Simulation summary

| Compound | Space group | Case | Functional | Remark | Result | experiment |
|---|---|---|---|---|---|---|
| Au5NiAs | P4/mmm | - | PBEsol | doubtful | shear modulus (Hill average) 25.82 GPa; Young's modulus (Hill average) 72.96 GPa; Poisson's ratio (Hill average) 0.413; longitudinal speed of sound in a polycrystal 3.361 km/s; transverse speed of sound in a polycrystal 1.296 km/s; elastic Debye temperature 169.3 K | - |
| YTaO4 | P2_1 | - | SevenNet-0+D3(BJ) (machine-learned potential) | - | shear modulus (Hill average) 75.97 GPa; Young's modulus (Hill average) 196.6 GPa; Poisson's ratio (Hill average) 0.294; longitudinal speed of sound in a polycrystal 5.815 km/s; transverse speed of sound in a polycrystal 3.141 km/s; elastic Debye temperature 455.9 K | YTaO4 (P2/c): Young's modulus = 182 GPa (film, nanoindentation) |
| CoPtGeSi | Pmc21 | - | PET-OMat-S (machine-learned potential) | - | shear modulus (Hill average) 75.40 GPa; Young's modulus (Hill average) 196.7 GPa; Poisson's ratio (Hill average) 0.304; longitudinal speed of sound in a polycrystal 5.078 km/s; transverse speed of sound in a polycrystal 2.694 km/s; elastic Debye temperature 370.4 K | - |
| AlRuNi2C | P4/mmm | - | PET-OMat-S (machine-learned potential) | - | shear modulus (Hill average) 92.64 GPa; Young's modulus (Hill average) 243.1 GPa; elastic constant C11 357.8 GPa; elastic constant C12 143.4 GPa; elastic constant C13 115.6 GPa; elastic constant C33 482.8 GPa | - |
| ordered YAl0.5In0.5N2 | Cmmm | - | PET-OMAD-S (machine-learned potential) | - | shear modulus (Hill average) 107.6 GPa; Young's modulus (Hill average) 262.1 GPa; Poisson's ratio (Hill average) 0.219; longitudinal speed of sound in a polycrystal 6.981 km/s; transverse speed of sound in a polycrystal 4.189 km/s; elastic Debye temperature 591.0 K | - |
| ordered LaInSe0.5S2.5 | Cm | - | PET-OMat-S+D3(BJ) (machine-learned potential) | - | shear modulus (Hill average) 14.26 GPa; Young's modulus (Hill average) 38.40 GPa; Poisson's ratio (Hill average) 0.346 | - |
| MnFe5Ni2 | P4_2/mmc | - | PET-OMat-S (machine-learned potential) | - | shear modulus (Hill average) 51.70 GPa; Young's modulus (Hill average) 138.0 GPa; highest zone-centre vibration of the computed cell 299.7 cm⁻¹; Poisson's ratio (Hill average) 0.335 | - |
| ZnTiO3 | Pnma | - | PBEsol | - | shear modulus (Hill average) 97.10 GPa; Young's modulus (Hill average) 252.4 GPa; Poisson's ratio (Hill average) 0.300; longitudinal speed of sound in a polycrystal 7.902 km/s; transverse speed of sound in a polycrystal 4.225 km/s | - |
| Ta4Ir3 | P6/mmm | - | MACE-MPA-0 (machine-learned potential) | - | shear modulus (Hill average) 72.03 GPa; Young's modulus (Hill average) 198.6 GPa; elastic constant C11 426.6 GPa; elastic constant C12 223.5 GPa; elastic constant C13 182.4 GPa; elastic constant C33 423.8 GPa | - |
| LiTiRhSn | F-43m | lattice fixed to that of LiZrRhSn | PBEsol | - | shear modulus (Hill average) 49.57 GPa; Young's modulus (Hill average) 126.4 GPa; elastic constant C11 137.0 GPa; elastic constant C12 71.70 GPa; elastic constant C44 65.61 GPa | - |
| YbI2 | Pnnm | - | PBEsol | 4f levels left out | shear modulus (Hill average) 10.09 GPa; Young's modulus (Hill average) 26.02 GPa; Poisson's ratio (Hill average) 0.289; longitudinal speed of sound in a polycrystal 2.360 km/s; transverse speed of sound in a polycrystal 1.285 km/s | - |
| CaAuF5 | P-1 | - | PBEsol | - | shear modulus (Hill average) 11.17 GPa; Young's modulus (Hill average) 27.63 GPa; longitudinal speed of sound in a polycrystal 2.683 km/s; transverse speed of sound in a polycrystal 1.575 km/s; elastic Debye temperature 200.2 K | - |
| In2GaAl2P5 | I-4m2 | - | MACE-MPA-0 (machine-learned potential) | - | shear modulus (Hill average) 38.68 GPa; Young's modulus (Hill average) 100.5 GPa; elastic constant C11 144.1 GPa; elastic constant C12 41.09 GPa; elastic constant C13 66.30 GPa; elastic constant C33 112.4 GPa | - |
| La2TiN2Se2 | I4/mmm | - | PBEsol | - | shear modulus (Hill average) 64.38 GPa; Young's modulus (Hill average) 160.6 GPa; elastic constant C11 235.1 GPa; elastic constant C12 122.7 GPa; elastic constant C13 46.39 GPa; elastic constant C33 128.5 GPa | - |
| Hg2Zn4SeTe5 | P3m1 | - | PBEsol | - | shear modulus (Hill average) 19.27 GPa; Young's modulus (Hill average) 50.99 GPa; elastic constant C11 75.56 GPa; elastic constant C12 33.86 GPa; elastic constant C13 31.10 GPa; elastic constant C33 89.00 GPa | - |
| fcc Ar | Fm-3m | - | r2SCAN+D3(BJ) | - | shear modulus (Hill average) 1.90 GPa; Young's modulus (Hill average) 4.75 GPa; elastic constant C11 4.65 GPa; elastic constant C12 2.40 GPa; elastic constant C44 2.70 GPa | shear modulus = 1 GPa (solid, 76.8 K, Hill average of single-crystal elastic constants), Young's modulus = 3.5 GPa (solid, 0 K), C11 = 2.33 GPa (single crystal, 82 K, Brillouin scattering), C12 = 1.49 GPa (fcc, single crystal, 82 K, Brillouin scattering), C44 = 2.25 GPa (fcc, 10 K) |